With r2SCAN+D4, we obtain for Ir3SbTe2 (P-3m1) a density of 12.98 g/cm³, an energy above competing phases of 569 meV/atom and a states at Fermi level of 0.58 per eV per atom. With Meep, on r2SCAN with the gap of HSE06, we obtain for rhombohedral Bi2OF4 (R-3m, no. 166) a wire-grid extinction ratio at 193 nm of 24.0 dB and a wire-grid transmittance at 193 nm of 32 %. Experimentally, CdP2 (P43212) has a highest zone-centre phonon of 465.7 cm⁻¹ (single crystal, infrared reflectance). Calculations on orthorhombic CdP2 (cadmium diphosphide) (Pna21, no. 33) with r2SCAN+rVV10, harmonic yield a lowest optical phonon at Γ (negative if imaginary) by r2SCAN of 56 cm⁻¹, a highest phonon at Γ without the LO shift by r2SCAN of 467 cm⁻¹, a lowest phonon among the waves that double the cell (negative if imaginary) by r2SCAN of 39 cm⁻¹, a most imaginary phonon (negative, or 0 if there is none) by r2SCAN of 0 cm⁻¹, a top of the phonon spectrum by r2SCAN of 471 cm⁻¹ and a mean phonon frequency by r2SCAN of 237 cm⁻¹. Calculations on Li4Ti4Ni5Ge5 (I-4) (temperature: 600, bands: hse06, doping: 21) with Boltzmann transport at a constant relaxation time (r2SCAN's bands fitted to HSE06's, with spin-orbit coupling) yield a Seebeck coefficient with 10²¹ electrons per cm³ at 600 K from the bands alone of -136 μV/K, a conductivity mass with 10²¹ electrons per cm³ at 600 K of 1.64 mₑ, a complexity factor with 10²¹ electrons per cm³ at 600 K of 2.1, a peak power factor with electrons at 600 K for 10 fs of 32.4 μW/(cm K²), a peak power factor with electrons at 600 K for 10 fs along the best axis of 56.6 μW/(cm K²) and a ratio of the best axis's peak power factor with electrons at 600 K to the worst axis's at that doping of 2.8. With r²SCAN, we obtain for orthorhombic Mn3Ni5 intermetallic (Cmmm, no. 65) a shear modulus of 95 GPa and a Young's modulus of 241 GPa. With r2SCAN, of the electrons alone, at long wavelengths, we obtain for triclinic Zn4Si10O23F2 (P1, no. 1) a birefringence of 0.028 and a refractive index of 1.532. As measured, CuAlO2 (R-3m) has a thermal conductivity of 3.5 W/(m K) (delafossite, 298 K, bulk material). Calculations on delafossite copper aluminum oxide (R-3m, no. 166) with Slack's formula on r2SCAN+U's elastic constants yield a lattice thermal conductivity at 300 K by Slack's formula of 17.8 W/(m K). With HSE06, we obtain for triclinic NaLaSn2(P2Se6)(P2S6) (P1, no. 1) a calculated least direct gap of 2.70 eV and a calculated band gap with spin-orbit coupling of 2.56 eV. With r²SCAN, we obtain for monoclinic YZr2Pt2CuSb4 (Cc, no. 9) a calculated least direct gap of 0.66 eV. With r²SCAN, we obtain for cubic LiCa4Ga6Al6 intermetallic (Im-3m, no. 229) a net moment of 0.00 μB/atom. Calculations on K2Te (P42/mnm) with r²SCAN yield a net moment of 0.00 μB/atom. As measured, Y2O3 (Ia-3) has a cohesive energy of 6.92 eV per atom. As measured, Y2O3 (cubic, Mn2O3 type, Ia-3) has a density of 5.01 g/cm³ (X-ray cell dimensions). With r²SCAN, we obtain for Y2O3 (R-3c) a density of 5.15 g/cm³, an energy above competing phases of 50 meV/atom and a cohesive energy of 7.17 eV/atom. Calculations on a (151) slab of monoclinic tantalum tungsten silicide (Ta2W3Si10) (C2/m, no. 12) with r²SCAN yield a surface energy of 2.20 J/m2. With r²SCAN, we obtain for hexagonal PtGa intermetallic (P6/mmm, no. 191) a net moment of 0.00 μB/atom. With TASK, we obtain for SiN2 (Pa-3) a calculated excess of the least direct gap over the band gap in TASK of 0.57 eV. When V2O5 (orthorhombic layered (Pmmn)) is measured, the optical gap is 2.3 eV (single crystal, 300 K, transmission EELS). With r2SCAN+rVV10, we obtain for tetragonal V2O5 (vanadium pentoxide) (P4/n, no. 85) a calculated band gap of 1.64 eV. Calculations on the (100) surface of CaCd3Ti2Sn2O12 (P1) with r²SCAN yield a surface energy of 1.24 J/m2. Calculations on InZrSe3 (P-3m1) with r2SCAN+rVV10 yield a bulk modulus of 31 GPa. With PBEsol, we obtain for Ti2GaN MAX phase a lowest plasma frequency of any direction of 3.62 eV, a highest plasma frequency of any direction of 3.68 eV, a plasma frequency along a of 3.62 eV, a plasma frequency along b of 3.62 eV, a plasma frequency along c of 3.68 eV and a root-mean-square Fermi velocity of 3.96 10⁵ m/s. With r2SCANh, we obtain for rhombohedral calcium mercury titanium oxide (CaHg3Ti4O12) (R3, no. 146) a net moment of 0.00 μB/atom. With r²SCAN, we obtain for tetragonal ordered Ga0.5Al0.5BAs2 (I-4, no. 82) a density of 4.87 g/cm³, an energy above competing phases of 134 meV/atom and a cohesive energy of 3.98 eV/atom. With phonons alone in r2SCAN, at 300 K, we obtain for MgPdBe4 (F-43m) (spin-orbit: if heavy) a phonon-limited resistivity at 300 K of 28.28 μΩ cm and a mean free path of electrons at 300 K in r2SCAN, with any correction for spin-orbit coupling of 18.5 nm. Calculations on monoclinic PdSiS3 (C2/m, no. 12) with r2SCAN+rVV10 yield a density of 3.70 g/cm³, an energy above competing phases of 16 meV/atom and a cohesive energy of 4.32 eV/atom. With r2SCAN+rVV10, we obtain for monoclinic AgSi2P3(010) surface (Cc, no. 9) a surface energy of 0.95 J/m2. Calculations on beta-gallium oxyhydroxide with r²SCAN yield a net moment of 0.00 μB/atom. Calculations on CuAuWTe4 (P-42c) with HSE06 yield a calculated band gap of 0.77 eV. With vdW-DF-cx, we obtain for Zn2Al2Ge (I4/mmm) a density of 5.34 g/cm³ and a states at Fermi level of 0.384 per eV per atom. With r²SCAN, we obtain for NbCuGaAl (Pmmm) a net moment of 0.00 μB/atom. Calculations on marcasite-type ruthenium ditelluride (temperature: 300, bands: hse06, carriers: electrons, doping: 19) with AMSET without the carriers' screening of phonons (r2SCAN's bands fitted to HSE06's, with spin-orbit coupling) yield a Seebeck coefficient with 10¹⁹ electrons per cm³ at 300 K by AMSET of -272 μV/K, a peak power factor with electrons at 300 K by AMSET of 35.5 μW/(cm K²), a peak power factor with electrons at 300 K by AMSET along the best axis of 42.3 μW/(cm K²), a ratio of the best axis's peak power factor with electrons at 300 K by AMSET to the worst axis's at that doping of 1.5 and a peak figure of merit with electrons at 300 K for an assumed lattice of 0.36. Calculations on triclinic hafnium tin sulfide (Hf3Sn5S12) (P-1, no. 2) with r2SCAN+rVV10 yield a net moment of 0.00 μB/atom. With r²SCAN, we obtain for InAl3Bi3As (R3m) a shear modulus of 26 GPa and a Young's modulus of 66 GPa. Calculations on Ba2CaAl2O6 (R-3m) with r²SCAN yield a bulk modulus of 102 GPa.